Calculated properties

With optB88-vdW, we obtain for a neutral Te-on-Nb antisite defect (Te<sub>Nb</sub>) in trigonal NbWSe<sub>2</sub>Te<sub>2</sub> (No. 156) (relative to the pure elements, supercell of 24 atoms) (remark: doubtful: it includes the strain energy of another functional's geometry) an E<sub>f</sub> of 3.96 eV. With GGA-PBE, we obtain for a neutral Al-on-Pt antisite defect (Al<sub>Pt</sub>) in B20 PtAl (No. 198) (in the platinum-rich limit, using a cell of 32 atoms) an E<sub>f</sub> of 3.97 eV. Calculations on a neutral Pb vacancy (V<sub>Pb</sub>) (site 3 of 3) in monoclinic Pb<sub>3</sub>Sn<sub>2</sub>S<sub>4</sub>Se (No. 8) (relative to the pure elements, supercell of 30 atoms) with PW91 yield an E<sub>f</sub> of 1.65 eV. With r²SCAN, we obtain for a neutral Ru-on-Sb antisite defect (Ru<sub>Sb</sub>) in marcasite-type RuSb<sub>2</sub> (24-atom supercell at +0.8% equibiaxial strain parallel to (001), Ru-rich growth conditions) (remark: doubtful: it includes the strain energy of another functional's geometry) an E<sub>f</sub> of 3.15 eV. Calculations on a neutral N interstitial (N<sub>i</sub>) in δ′-NbN (in the nitrogen-rich limit, using a cell of 36 atoms) with LDA (remark: doubtful: it includes the strain energy of another functional's geometry) yield an E<sub>f</sub> of 2.90 eV. With GGA-PBEsol, we obtain for a neutral Sn vacancy (V<sub>Sn</sub>) (site 1 of 4) in trigonal Sn<sub>2</sub>SiGe<sub>3</sub> (No. 156) (relative to the pure elements, supercell of 36 atoms) (remark: doubtful) an E<sub>f</sub> of 2.09 eV. Calculations on a neutral N vacancy (V<sub>N</sub>) (site 3 of 5) in rhombohedral In<sub>3</sub>GaAlN<sub>5</sub> (indium gallium aluminum nitride) (No. 160) (relative to the pure elements, supercell of 30 atoms) with r²SCAN (remark: doubtful: it includes the strain energy of another functional's geometry) yield an E<sub>f</sub> of 4.25 eV. Calculations on a neutral S interstitial (S<sub>i</sub>) in orthorhombic MoReSn<sub>2</sub>S<sub>8</sub> (molybdenum rhenium tin sulfide) (No. 25) (relative to the pure elements, supercell of 24 atoms) with rev-vdW-DF2 yield an E<sub>f</sub> of 0.69 eV. With PBE+D3, we obtain for a neutral Cd vacancy (V<sub>Cd</sub>) (next to 3 Se and 1 Te) in trigonal Cd<sub>3</sub>SeTe<sub>2</sub> (No. 156) (relative to the pure elements, supercell of 24 atoms) (remark: doubtful: it includes the strain energy of another functional's geometry) an E<sub>f</sub> of 2.92 eV. With PET-OMAD-S (machine-learned potential), we obtain for a neutral Ru-on-Pt antisite defect (Ru<sub>Pt</sub>) in cubic Ru<sub>3</sub>Pt intermetallic (No. 221) (in the platinum-rich limit, using a cell of 32 atoms) an E<sub>f</sub> of -0.07 eV. When Pd (Fm-3m) is measured, the vacancy formation energy is 1.85 eV (by positron annihilation). Calculations on the neutral vacancy (V<sub>Pd</sub>) in cubic Pd (No. 225) (relative to the pure elements, supercell of 27 atoms) with GGA-PBEsol yield an E<sub>f</sub> of 1.54 eV. Calculations on a neutral Al vacancy in RuAl2 (I4/mmm) (27-atom cell, Al-rich) with GGA-PBE (remark: doubtful: it includes the strain energy of another functional's geometry) yield an E<sub>f</sub> of 2.51 eV. Calculations on a neutral Ga vacancy (V<sub>Ga</sub>) in a sheet of InGaSSe (relative to the pure elements, supercell of 36 atoms) with SevenNet-l3i5+D3(BJ) (machine-learned potential) yield an E<sub>f</sub> of 1.59 eV. Calculations on neutral H at an interstitial site (H<sub>i</sub>) in CsCl-type CaTl (in the thallium-rich limit, using a cell of 32 atoms) with MACE-MPA-0 (machine-learned potential) yield an E<sub>f</sub> of 0.29 eV. Calculations on a neutral Ba vacancy (V<sub>Ba</sub>) in hexagonal BaInBO<sub>3</sub>F<sub>2</sub> (No. 190) (relative to the pure elements, supercell of 48 atoms) with MACE-MPA-0 (machine-learned potential) yield an E<sub>f</sub> of 6.44 eV. With PET-OMat-S (machine-learned potential), we obtain for a neutral Al vacancy (V<sub>Al</sub>) in delafossite AuAlO<sub>2</sub> (No. 166) (relative to the pure elements, supercell of 28 atoms) an E<sub>f</sub> of 7.70 eV. Calculations on a neutral Ga vacancy (4-fold site) in GaAlNAs (P3m1) (32-atom cell, from the pure elements) with PET-OMAD-S (machine-learned potential) yield an E<sub>f</sub> of 0.13 eV. With LDA, we obtain for a neutral S vacancy (V<sub>S</sub>) (site 2 of 3) in hexagonal Mo<sub>2</sub>S<sub>3</sub>Se (No. 187) (relative to the pure elements, supercell of 36 atoms) (remark: doubtful: it includes the strain energy of another functional's geometry) an E<sub>f</sub> of 3.62 eV. With GGA-PBEsol, we obtain for a neutral Ti vacancy (V<sub>Ti</sub>) in tetragonal ZrTiN<sub>2</sub> (zirconium titanium nitride) (No. 123) (relative to the pure elements, supercell of 32 atoms) an E<sub>f</sub> of 3.10 eV. Calculations on a neutral S vacancy in CaSO4 (P6222) (36-atom cell, from the pure elements) with PET-OMat-S (machine-learned potential) yield an E<sub>f</sub> of 8.86 eV. Calculations on a neutral Si vacancy (V<sub>Si</sub>) (next to 4 Si) in tetragonal SiGe (No. 119) (30-atom supercell at -0.8% equibiaxial strain parallel to (001), Ge-rich growth conditions) with GGA-PBE (remark: doubtful: it includes the strain energy of another functional's geometry) yield an E<sub>f</sub> of 3.17 eV. Calculations on a neutral Hf vacancy (V<sub>Hf</sub>) (next to 6 C) in cubic Hf<sub>4</sub>C<sub>3</sub>N (No. 221) (relative to the pure elements, supercell of 32 atoms) with r²SCAN yield an E<sub>f</sub> of 8.52 eV. With PBEsol+D3(BJ), we obtain for a neutral Al-on-Sb antisite defect (Al<sub>Sb</sub>) (site 1 of 4) in trigonal Al<sub>3</sub>AsSb<sub>2</sub> (No. 156) (relative to the pure elements, supercell of 48 atoms) (remark: doubtful: it includes the strain energy of another functional's geometry) an E<sub>f</sub> of 2.25 eV. With r²SCAN+rVV10, we obtain for a neutral In-on-Al antisite (site 1 of 2) in InAl3P4 (I-42m) (32-atom cell, from the pure elements) an E<sub>f</sub> of 0.83 eV.